Computed values

## perovskite FeSrO3, (110)-plane biaxial strain: +3%, cell clamped out of plane
HSE06 hybrid DFT results
net spin moment: 0.80 Bohr magnetons per atom
observed: unstrained FeSrO3 (Pm-3m): saturation moment per atom = 0.7 μB (in a saturating field, 4 K, pulsed-field magnetization along [111])